Computed values

Task: estimate the DD-r2SCANH result for S (Pbcn).
Answer: difference between the lowest direct and fundamental band gaps (E_dir − Eg) in DD-r2SCANH 0.01 eV

Q: What does r2SCAN meta-GGA give for δ-SrSiO₃?
A: The ΔHf is -3.25 eV/atom.
When SrSiO3 (C2/c) is measured, the formation enthalpy is -390.4 kcal/mol (298 K).

Q: What does r2SCAN+rVV10 give for IrGe₄ (P3₁21)?
A: The modulus of rigidity (G) is 70 GPa and the Young's modulus is 177 GPa.

Q: What does r2SCAN meta-GGA give for Na₆Be₈O₁₁ (P1̄)?
A: The net magnetization is 0.00 μB per atom.

Q: What does r2SCAN meta-GGA give for pyrochlore Gd₂Ru₂O₇?
A: The volume is 12.2 Å³ per atom.

Task: estimate the DD-r2SCANH with spin-orbit coupling result for Sr₉Ag₂Cd₄O₁₄ (C2/m).
Answer: difference between the lowest direct and fundamental band gaps (E_dir − Eg) in DD-r2SCANH 0.10 eV

Task: estimate the r2SCAN+rVV10 result for BaLu₂O₄ (Pnma).
Answer: K0 139 GPa

Q: What does r2SCAN meta-GGA give for the (210) face of strontianite (SrCO₃)?
A: The surface energy is 0.55 J/m².

Task: estimate the r2SCAN meta-GGA result for AlAsO₄ (I4̄).
Answer: modulus of rigidity (G) 19 GPa and Young's modulus 45 GPa

Q: What does r2SCAN meta-GGA give for Ba₂MnO₄(001) (I4/mmm)?
A: The VBM depth below vacuum is 2.97 eV.

Task: estimate the DFT (PBEsol) result for Gd₂Fe₂I (P6₃/mmc).
Answer: volume 22.4 Å³ per atom

Q: What does HSE06 hybrid DFT give for Zr₃N₄ (Pnma)?
A: The theoretical smallest direct gap is 2.02 eV, the density is 6.38 g/cm³ and the signed distance to the hull of all other phases (positive above) is -17 meV atom⁻¹.
In experiments on Zr3N4 (cubic (c-Zr3N4), I-43d), the band gap is 1.6 eV. In experiments on Zr3N4 (phase not stated), the density is 5.9 g/cm³.

Task: estimate the derived from the RPA on the spins' coupling (on r2SCAN+U's orbitals) result for ordered K₀.₅Li₀.₅FeSi₂O₆ (C2).
Answer: energy gain of the best antiparallel spin arrangement over parallel alignment in the random phase approximation 6.9 meV per magnetic atom

Task: estimate the r2SCAN meta-GGA result for Li₂PtAl (F4̄3m).
Answer: volume 13.6 Å³ per atom
As measured, it has a volume of 13.47 Å³/atom (diffraction).

Q: What does r2SCAN meta-GGA give for wolframite-type GaTaO4 (P2/c)?
A: The modulus of rigidity (G) is 95 GPa and the Young's modulus is 250 GPa.

Q: What does r2SCAN meta-GGA give for Al₂S₃ (R3̄c)?
A: The K0 is 106 GPa.